First-principles data

At the DFT (PBEsol) level, Nb in Im-3m (pressurized to 12 GPa) shows a volume per atom of 17 A^3/atom. Experimentally, Nb (Im-3m) at ambient pressure has a volume of 18.07 Å³/atom (diffraction).
At the DFT (PBEsol) level, MgPbSeTe in P3m1 (pressurized to 4.5 GPa) shows a unit cell dimension a of 4.098 angstrom, a unit-cell edge length c of 8.364 angstrom, a crystallographic density Dx of 5.979 g/cc, a mean nearest-neighbour distance of 2.670 angstrom, a d_min(Pb–first shell) of 2.948 angstrom and a distance from lead to the furthest atom in its first coordination sphere of 3.090 angstrom.